Compound	Symmetry	Case	Functional	Remark	Result	experiment
Ba4Sr	I4/m	-	GGA-PBE	-	elastic constant C33 31.99 GPa; elastic constant C44 16.69 GPa; Poisson's ratio (Hill average) 0.195; longitudinal speed of sound in a polycrystal 3.093 km/s; transverse speed of sound in a polycrystal 1.903 km/s; elastic Debye temperature 163.9 K	-
tetragonal MoWO6	P4mm	Ta(W) defect, on 1 of 4 sublattice sites	r²SCAN	doubtful: the cell's symmetry or starting geometry may have kept it from a lower structure	mean distance from the doped site to its 5 nearest neighbours 1.936 Å	-
triclinic FeNa4O4	P-1	-	r²SCAN	-	largest spin moment on one atom 3.131 μB	ordered moment = 3.36 μB (for Fe, 2 K, neutron powder diffraction)
monoclinic Sb4Se5S	Cm	-	PBEsol+D3	-	energy of mixing from Sb2S3 and Sb2Se3 in the R-3m structure 7.447 meV/atom	-
L12 Ni3Fe	-	-	GGA-PBEsol	-	lattice constant a 3.487 Å; density 9.087 g/cm³; mean distance to the nearest neighbour 2.465 Å; shortest distance between two atoms 2.465 Å	a = 3.54 Å (L1_2)
cubic Ga2PdLi	Fm-3m	neutral V(Li) defect, simulation box of 32 atoms	GGA-PBEsol	-	mean outward shift of the defect site's first shell of neighbours -0.120 Å; largest shift of a host atom 0.120 Å	-
monoclinic MnPS3	C2/m	-	LDA	not the ground state	largest spin moment on one atom 4.612 μB	ordered moment = 4.43 μB (monoclinic layered, antiferromagnetic, for Mn, neutron powder diffraction)
orthorhombic CuPtCo2	Pmmm	-	PET-OMat-S (machine-learned potential)	-	lowest optical phonon at the zone centre (negative if imaginary) 105.6 cm⁻¹	-
rhombohedral HfMg2SiO6	R3	Ga(Hf) defect, on 1 of 4 sublattice sites	GGA-PBE	-	net spin moment of the cell 1 μB; largest spin moment on one atom 0.084 μB	-
orthorhombic Nb2AsP	Pmm2	(100)-oriented surface, 11.8 Å thick layer	GGA-PBEsol	-	theoretical band gap 0.00 eV	-
rhombohedral Au3PS3	R3c	-	PET-MAD-S 1.6 (machine-learned potential)	-	volume 21.9 Å³/atom	-
beta-FeB	Pnma	(010)-oriented surface, 8.8 Å thick layer	GGA-PBEsol	-	surface energy 3.49 J/m2	-
WTaTe3S	-	2D form	r²SCAN	doubtful	work function 5.21 eV	-
tetragonal AlCuGeSe4	I-4	Hg(Al) defect, on 1 of 5 sublattice sites	GGA-PBEsol	-	substitution energy 2.09 eV	-
güggenite (Cu2MgO3)	-	(010)-oriented surface, 19.0 Å thick layer	GGA-PBE	-	magnetic moment 0.07 μB/atom	-
hexagonal MoSnS4	P-6m2	Se(S) defect (next to 3 Mo), on 1 of 16 sublattice sites	PBE+D3(BJ)	-	substitution energy 0.28 eV	-
rhombohedral In2SeS	R3m	2D form, N = 2 layers	LDA	doubtful	ionization potential 5.90 eV	-
orthorhombic NiRb2Te2	Immm	(010)-oriented surface, 8.2 Å thick layer	PET-MAD-S 1.6 (machine-learned potential)	-	surface energy 0.40 J/m2	-
rhombohedral GeSe	-	2D form, N = 3 layers	rSCAN	doubtful: the k-points may have missed a band edge, or a crossing of bands	electron affinity 3.60 eV	GeSe (Pnma): electron affinity = 4.27 eV (ionisation energy less the band gap)
trigonal As2SbTe3	P3m1	I(Te) defect (site 6 of 6), on 1 of 18 sublattice sites	GGA-PBEsol	-	theoretical gap between filled and empty levels 0.000 eV	-
monoclinic Al3GaAs4	Pm	-	r²SCAN	-	elastic Debye temperature 384.8 K	-
CsCl-type RuHf	-	(110)-oriented surface, 6.8 Å thick layer	PW91+SOC	-	density of states within about 0.2 eV of the Fermi level 0.643 states/eV per atom	-
CsSnI2Cl	P4/mmm	-	WC	doubtful: it includes the strain energy of another functional's geometry	energy of mixing from CsSnI3 and CsSnCl3 in the Pm-3m structure 6.745 meV/atom	-
WMoTe4	P-6m2	Fe substituting for Mo, 1 in 4	r2SCAN+rVV10	-	lattice constant a 3.557 Å; lattice constant c 14.16 Å; mean distance from the doped site to its 6 nearest neighbours 2.673 Å; change in volume per atom 0.147 %	-